{"formula": "AuCrO2", "sg": "R-3m", "xc": "PBE", "lattice constant a [Å]": 3.039, "c-axis lattice parameter [Å]": 18.48}
{"formula": "cubic Ge", "sg": "Ia3̄", "case": "Al at a substitutional site, 1 of 32 replaced", "xc": "r2SCAN", "lattice constant a [Å]": 6.960, "average of the 4 shortest interatomic distances from the doping site [Å]": 2.493, "relative variation of the volume per atom [%]": -0.218}
{"formula": "CsI", "sg": "Fm-3m", "xc": "PBEsol", "lattice constant a [Å]": 7.646, "density ρ [g cm⁻³]": 3.861, "average nearest-neighbor distance ⟨dNN⟩ [Å]": 3.823, "shortest interatomic contact [Å]": 3.823, "experiment": "a = 7.66 Å (β, rock-salt); CsI (Pm-3m): density 4.53 g/cm³ (undoped)"}
{"formula": "rhombohedral Li1 N1 O3", "sg": "R3̄c", "xc": "PBEsol", "lattice constant a [Å]": 4.688, "c-axis lattice parameter [Å]": 14.89, "experiment": "a = 4.692, c = 15.215 Å (single crystal, single-crystal X-ray diffraction)"}
{"formula": "trigonal Se1 Sn3 Te2", "sg": "P3̄m1", "xc": "PBEsol", "lattice constant a [Å]": 4.364, "c-axis lattice parameter [Å]": 10.63, "density ρ [g cm⁻³]": 6.536, "average nearest-neighbor distance ⟨dNN⟩ [Å]": 3.059, "shortest interatomic contact [Å]": 2.992}
{"formula": "monoclinic SnSi₃ (tin silicide)", "sg": "Cm", "xc": "PBE", "lattice constant a [Å]": 11.33, "b-axis lattice constant [Å]": 4.049, "c-axis lattice parameter [Å]": 13.28, "conventional unit-cell parameter β [deg]": 91.17}
{"formula": "tetragonal Cl3 P1 Y2", "sg": "P4/mmm", "case": "S-for-P substitution, 1 of 4 replaced", "xc": "r2SCAN", "lattice constant a [Å]": 5.517, "c-axis lattice parameter [Å]": 5.281, "average of the 4 shortest interatomic distances from the doping site [Å]": 2.815, "relative variation of the volume per atom [%]": -0.725}
{"formula": "GaAl5As6", "sg": "P3m1", "xc": "r2SCAN", "lattice constant a [Å]": 4.014, "c-axis lattice parameter [Å]": 19.65}
{"formula": "orthorhombic CsLaSi₄ (cesium lanthanum silicide)", "sg": "C222₁", "xc": "PBEsol", "lattice constant a [Å]": 9.245, "b-axis lattice constant [Å]": 9.622, "c-axis lattice parameter [Å]": 6.431, "density ρ [g cm⁻³]": 4.460, "average nearest-neighbor distance ⟨dNN⟩ [Å]": 2.673, "Cs–neighbour distance averaged over the 20 closest atoms [Å]": 3.711}
{"formula": "rhombohedral B1 Be2 F2 K1 O3", "sg": "R32", "case": "N-for-O substitution, 1 of 12 replaced", "xc": "PBEsol", "lattice constant a [Å]": 4.442, "c-axis lattice parameter [Å]": 18.86, "d_avg (doped site to nearest atom) [Å]": 1.436, "relative variation of the volume per atom [%]": 0.561}
{"formula": "trigonal C4 Nb1 Si2 Ta1", "sg": "P3m1", "case": "Bi-for-Si substitution (site 1 of 2), 1 of 8 replaced", "xc": "PBEsol", "lattice constant a [Å]": 3.221, "c-axis lattice parameter [Å]": 11.24, "average of the 4 shortest interatomic distances from the doping site [Å]": 2.303, "relative variation of the volume per atom [%]": 3.924}
{"formula": "B27 TiSi", "case": "Bi-for-Si substitution, 1 of 16 replaced", "xc": "PBE", "lattice constant a [Å]": 6.591, "b-axis lattice constant [Å]": 3.695, "c-axis lattice parameter [Å]": 5.051, "average of the 9 shortest interatomic distances from the doping site [Å]": 2.760, "relative variation of the volume per atom [%]": 3.143}
{"formula": "cubic Ba₂TiPbO₆ (barium titanium lead oxide)", "sg": "Fm3̄m", "case": "Ni-for-Pb substitution, 1 of 4 replaced", "xc": "PBEsol", "lattice constant a [Å]": 8.203, "average of the 6 shortest interatomic distances from the doping site [Å]": 1.947, "relative variation of the volume per atom [%]": -1.951}
{"formula": "orthorhombic As3 In4 Sb1", "sg": "Amm2", "xc": "PBE", "lattice constant a [Å]": 4.457, "b-axis lattice constant [Å]": 8.921, "c-axis lattice parameter [Å]": 12.61}
{"formula": "trigonal Hf1 S2 Se2 Zr1", "sg": "P3m1", "case": "In-for-Hf substitution, 11.1% In-doped, under +2.4% (0001) epitaxial strain", "xc": "PBE+D3(BJ)", "lattice constant a [Å]": 3.759, "c-axis lattice parameter [Å]": 11.66, "average of the 6 shortest interatomic distances from the doping site [Å]": 2.720, "relative variation of the volume per atom [%]": -0.305}
{"formula": "Lu-Ga compound LuGa₃", "case": "thin (111)-oriented layer, roughly 10 angstroms thick", "xc": "PBE", "lattice constant a [Å]": 5.969, "average nearest-neighbor distance ⟨dNN⟩ [Å]": 2.910, "vertical distance between the top and bottom atoms [Å]": 7.623}
{"formula": "monoclinic Al2 Ge1 O7 Si1", "sg": "Cm", "xc": "r2SCAN", "lattice constant a [Å]": 6.348, "b-axis lattice constant [Å]": 7.812, "c-axis lattice parameter [Å]": 4.915, "density ρ [g cm⁻³]": 3.861, "average nearest-neighbor distance ⟨dNN⟩ [Å]": 1.696, "conventional unit-cell parameter β [deg]": 109.8}
{"formula": "hexagonal VWN₂ (vanadium tungsten nitride)", "sg": "P6̄m2", "xc": "PBE", "lattice constant a [Å]": 2.829, "c-axis lattice parameter [Å]": 5.502, "density ρ [g cm⁻³]": 11.44, "average nearest-neighbor distance ⟨dNN⟩ [Å]": 2.126, "shortest interatomic contact [Å]": 2.116}
{"formula": "rhombohedral Cd-In compound Cd₃In", "sg": "R3̄m", "xc": "PBE", "lattice constant a [Å]": 3.349, "c-axis lattice parameter [Å]": 29.81, "density ρ [g cm⁻³]": 7.777, "average nearest-neighbor distance ⟨dNN⟩ [Å]": 3.118, "shortest interatomic contact [Å]": 3.087}
{"formula": "wurtzite InN", "sg": "P63mc", "xc": "r2SCAN", "lattice constant a [Å]": 3.551, "c-axis lattice parameter [Å]": 5.727, "density ρ [g cm⁻³]": 6.840, "average nearest-neighbor distance ⟨dNN⟩ [Å]": 2.163, "In–neighbour distance averaged over the 4 closest atoms [Å]": 2.166, "experiment": "a = 3.54 Å (wurtzite, 298 K), density 6.81 g/cm³ (wurtzite, 300 K)"}
{"formula": "MoSe₂ (molybdenum selenide)", "case": "atomically thin sheet, in-plane strain εxx = εyy = +0.5%", "xc": "PBEsol", "lattice constant a [Å]": 3.283, "vertical distance between the top and bottom atoms [Å]": 3.315}
{"formula": "trigonal NbMoS₄ (niobium molybdenum sulfide)", "sg": "P3̄m1", "case": "As-for-S substitution (site 2 of 4), 4.17% As doping", "xc": "r2SCAN+D3(BJ)", "lattice constant a [Å]": 3.250, "c-axis lattice parameter [Å]": 24.51, "average of the 3 shortest interatomic distances from the doping site [Å]": 2.610, "relative variation of the volume per atom [%]": 0.383}
{"formula": "palladosilicide (Pd₂Si)", "case": "Ge-for-Si substitution (site 1 of 2), 5.56% Ge doping", "xc": "PBEsol", "lattice constant a [Å]": 6.469, "c-axis lattice parameter [Å]": 3.456, "average of the 9 shortest interatomic distances from the doping site [Å]": 2.616, "relative variation of the volume per atom [%]": 0.358}
{"formula": "monoclinic Br3 H2 K1 O1", "sg": "Pc", "xc": "PBEsol", "lattice constant a [Å]": 4.401, "b-axis lattice constant [Å]": 9.193, "c-axis lattice parameter [Å]": 8.760, "density ρ [g cm⁻³]": 3.033, "average nearest-neighbor distance ⟨dNN⟩ [Å]": 1.859, "conventional unit-cell parameter β [deg]": 113.5}
{"formula": "In3GaTe2Se2", "sg": "P3m1", "case": "Ge substituting for In (next to 1 In and 3 Se), 1 in 12", "xc": "PBE+D3(BJ)", "lattice constant a [Å]": 4.114, "c-axis lattice parameter [Å]": 16.63, "average of the 4 shortest interatomic distances from the doping site [Å]": 2.628, "relative variation of the volume per atom [%]": -0.469}
{"formula": "cubic VNiSi (vanadium nickel silicide)", "sg": "F4̄3m", "xc": "PBE", "lattice constant a [Å]": 5.482, "density ρ [g cm⁻³]": 5.554, "average nearest-neighbor distance ⟨dNN⟩ [Å]": 2.374, "shortest interatomic contact [Å]": 2.374}
{"formula": "rhombohedral Y-Pd-Ni-Bi compound Y₂PdNiBi₂", "sg": "R3m", "xc": "r2SCAN", "lattice constant a [Å]": 4.649, "c-axis lattice parameter [Å]": 22.79}
{"formula": "monoclinic Ba1 N8 O1 Si6", "sg": "Cm", "case": "Al-for-Si substitution (next to 3 N and 1 O), 1 of 12 replaced", "xc": "r2SCAN", "lattice constant a [Å]": 10.87, "b-axis lattice constant [Å]": 8.182, "c-axis lattice parameter [Å]": 4.886, "average of the 4 shortest interatomic distances from the doping site [Å]": 1.794, "relative variation of the volume per atom [%]": 1.589}
{"formula": "monoclinic Al8 As7 Sb1", "sg": "C2", "case": "Hg-for-Al substitution (site 2 of 4), 1 of 16 replaced", "xc": "r2SCAN", "lattice constant a [Å]": 12.85, "b-axis lattice constant [Å]": 5.770, "c-axis lattice parameter [Å]": 11.54, "average of the 4 shortest interatomic distances from the doping site [Å]": 2.653, "relative variation of the volume per atom [%]": 1.095}
{"formula": "rhombohedral NiO (nickel oxide)", "sg": "R3̄m", "case": "Sb-for-Ni substitution, 1 of 14 replaced", "xc": "PBE", "lattice constant a [Å]": 3.021, "c-axis lattice parameter [Å]": 7.349, "average of the 6 shortest interatomic distances from the doping site [Å]": 2.270, "relative variation of the volume per atom [%]": 5.187}
{"formula": "trigonal Bi1 Sb5 Te6", "sg": "P3m1", "xc": "PBE+D3(BJ)", "lattice constant a [Å]": 4.314, "c-axis lattice parameter [Å]": 23.38}
{"formula": "tetragonal ZnCo₂S₄ (zinc cobalt sulfide)", "sg": "I4₁/amd", "case": "P-for-S substitution, 1 of 16 replaced", "xc": "PBE", "lattice constant a [Å]": 6.807, "c-axis lattice parameter [Å]": 9.636, "average of the 4 shortest interatomic distances from the doping site [Å]": 2.266, "relative variation of the volume per atom [%]": 0.017}